Sr2MgWO6 (I4/m), -3.6% biaxial strain in the (001) plane | DFT (PBE) | static dielectric constant: 20.6
Sc3Al2GaN6 (R3) | DFT (PBE) | static dielectric constant: 12.4
monoclinic sodium azide, at 3 GPa | DFT (PBEsol) | static dielectric constant: 4.5 [experiment: NaN3 (R-3m) at ambient pressure: static permittivity 6.4]
perovskite barium tin oxide, started as Amm2 | DFT (PBEsol) (remark: doubtful) | static dielectric constant: 20.7 [experiment: static permittivity 20 (perovskite, ceramic, 293 K, at 1 MHz)]
AlGaP2 (P-4m2) | DFT (PBEsol) | static dielectric constant: 11.6
CsO (Immm), +1% biaxial strain in the (100) plane | DFT (PBEsol) | static dielectric constant: 7.7
rubidium tetrafluoroborate (Cmcm) | DFT (PBEsol) | static dielectric constant: 4.3
ZnMgSe2 (P3m1), +0.75% uniaxial strain along [11-20] | DFT (PBE) | static dielectric constant: 9.1
cristobalite-like boron phosphate | DFT (PBE) | static dielectric constant: 4.9
Al3As2P (P3m1) | DFT (PBE) | static dielectric constant: 11.2
parascandolaite (potassium magnesium trifluoride) | DFT (PBEsol) | static dielectric constant: 7.1 [experiment: static permittivity 5.98]
Al3As2Sb (P3m1) | DFT (r2SCAN) (remark: doubtful) | static dielectric constant: 10.9
4H-zinc(II) sulfide (P63mc), started as P63mc | DFT (PBE) | static dielectric constant: 9.3 [experiment: ZnS (F-43m): static permittivity 8.9 (300 K, oscillator fit to infrared reflectivity)]
4H-silicon carbide, at 6 GPa | DFT (PBE) | static dielectric constant: 10.4 [experiment: SiC (4H, P63mc) at ambient pressure: static permittivity 9.7 (300 K)]
cubic zinc telluride, +0.8% biaxial strain in the (001) plane | DFT (PBEsol) (remark: doubtful) | static dielectric constant: 11.6 [experiment: unstrained ZnTe (zincblende, F-43m): static permittivity 10.3]
gallium(III) phosphide (R-3m) | DFT (PBEsol) (remark: doubtful) | static dielectric constant: 13.8 [experiment: GaP (cubic, F-43m): static permittivity 11.1]
GaScGeSiO7 (P1), -3% biaxial strain in the (001) plane | DFT (PBEsol) | static dielectric constant: 11.9
CSi5N8 (F-43m) | DFT (PBEsol) | static dielectric constant: 16.9
fluorite CdF2 (Fm-3m), on the lattice of CaF2 | DFT (PBEsol) | static dielectric constant: 8.7 [experiment: unstrained CdF2 (Fm-3m): static permittivity 8.33 (300 K, 100 kHz to 10 MHz)]
GaScInN3 (P3m1) | DFT (PBE) | static dielectric constant: 56.1
hexagonal GaInO3 (P63/mmc), +1% uniaxial strain along [0001] | DFT (PBEsol) | static dielectric constant: 12.8
Zr2HfSiO8 (I-4) | DFT (PBE) | static dielectric constant: 22.5
zinc-blende CdS (F-43m), at 4 GPa | DFT (PBE) (remark: doubtful) | static dielectric constant: 9.3 [experiment: CdS (P63mc) at ambient pressure: static permittivity 9.02 (single crystal, 300 K, component for shear acoustic mode)]
quartz (silicon dioxide) (P3221), +1.2% biaxial strain in the (0001) plane | DFT (PBE) | static dielectric constant: 4.5 [experiment: unstrained SiO2 (quartz, P3121): static permittivity 4.5 (approximate)]